First-principles data

GGA-PBEsol predicts that cristobalite-like boron orthophosphate ((001) biaxial strain, ε = +1.5%) has a bulk modulus of 54 GPa. When BPO4 (I-4) is measured, the bulk modulus is 56 GPa (powder, high-pressure X-ray diffraction).
LDA predicts that BAl2P2As (space group I-4m2) has a bulk modulus of 101 GPa.
PET-OMAD-S (machine-learned potential) predicts that 2H-silver indium oxide has a bulk modulus of 120 GPa.
PET-OMAD-S (machine-learned potential) predicts that BAlP2 (space group P-4m2) has a bulk modulus of 111 GPa.
PET-OMAD-S (machine-learned potential) gives CdY (space group Pm-3m) a bulk modulus of 58 GPa.
PET-OMAD-S (machine-learned potential) predicts that ordered Zn0.5Cd0.5S (space group P-4m2) has a bulk modulus of 67 GPa.
GGA-PBEsol gives zinc-blende AlP (space group F-43m) (-1% uniaxial strain along [111]) a bulk modulus of 89 GPa. Experimentally, unstrained AlP (F-43m) has a bulk modulus of 95 GPa.
GGA-PBEsol gives CaAl2S4 (space group I-4) a bulk modulus of 33 GPa.
PET-OMAD-S (machine-learned potential) predicts that LiBaBi (space group P63/mmc) has a bulk modulus of 27 GPa.
GGA-PBEsol predicts that sphalerite (zinc monosulfide) has a bulk modulus of 79 GPa. As measured, it has a bulk modulus of 76.9 GPa (zincblende, experimental value quoted from literature).
PET-OMAD-S (machine-learned potential) gives elemental rhodium (space group Fm-3m) (at 10 GPa) a bulk modulus of 357 GPa. In the lab, Rh (Fm-3m) at ambient pressure shows a bulk modulus of 270.4 GPa (measurement temperature between 1 and 300 K).
PET-MAD-S 1.6 (machine-learned potential) gives Al2Zr4CN (space group P-3m1) a bulk modulus of 124 GPa.
r²SCAN predicts that Cu2AgPt (space group I-4m2) has a bulk modulus of 166 GPa.
LDA predicts that rock-salt lead monoselenide has a bulk modulus of 58 GPa. In the lab, it shows a bulk modulus of 54 GPa (clausthalite).
PET-OMAD-S (machine-learned potential) predicts that SnZrS4 (space group I-4) has a bulk modulus of 11 GPa.
GGA-PBE gives CaF2 (space group Fm-3m) (at 4 GPa) a bulk modulus of 96 GPa. As measured, CaF2 (fluorite, Fm-3m) at ambient pressure has a bulk modulus of 82 GPa (Brillouin scattering).
GGA-PBEsol gives hcp lanthanum metal a bulk modulus of 27 GPa. Measurements on La (dhcp, P63/mmc) find a bulk modulus of 24.3 GPa.
PW91 gives TaNb (space group Pm-3m) a bulk modulus of 185 GPa.
GGA-PBEsol gives ordered In0.5Ga0.5N (space group R3m) (uniaxial strain ε = +1.5% along [0001]) a bulk modulus of 149 GPa.
LDA predicts that ordered YAs0.75P0.25 (space group Pm-3m) has a bulk modulus of 90 GPa.
GGA-PBEsol gives trimagnesium diantimonide (space group C2/m) a bulk modulus of 45 GPa. In experiments on Mg3Sb2 (trigonal CaAl2Si2-type, P-3m1), the bulk modulus is 38 GPa (300 K, equation of state fit to powder XRD).
PET-OMAD-S (machine-learned potential) gives hcp zirconium a bulk modulus of 88 GPa. When it is measured, the bulk modulus is 94.7 GPa (300 K, isothermal).
GGA-PBEsol gives TiSiC2 (space group P-4m2) a bulk modulus of 190 GPa.
LDA gives B2 AuMg a bulk modulus of 111 GPa.
GGA-PBEsol predicts that Ca2Ge (space group Fm-3m) has a bulk modulus of 37 GPa.
GGA-PBEsol predicts that ordered Ge0.5Si0.5C (space group P-4m2) (uniaxial strain ε = +1% along [001]) has a bulk modulus of 200 GPa.
GGA-PBEsol predicts that AlCuIr2 (space group P3m1) has a bulk modulus of 240 GPa.
rev-vdW-DF2 gives ordered GeS0.5Te0.5 (space group R3m) ((0001) biaxial strain, ε = +0.5%) a bulk modulus of 39 GPa.
PET-OMAD-S (machine-learned potential) gives delta-Ni2Al3 (space group P-3m1) a bulk modulus of 132 GPa.
GGA-PBEsol predicts that baria (space group P6_3/mmc) has a bulk modulus of 63 GPa. As measured, BaO (6-coordinated, Fm-3m) has a bulk modulus of 66.2 GPa.
GGA-PBEsol gives ordered W0.5Mo0.5Ge0.5Si0.5 (space group P3m1) a bulk modulus of 215 GPa.
GGA-PBEsol predicts that CaGe (space group Cmcm) has a bulk modulus of 51 GPa.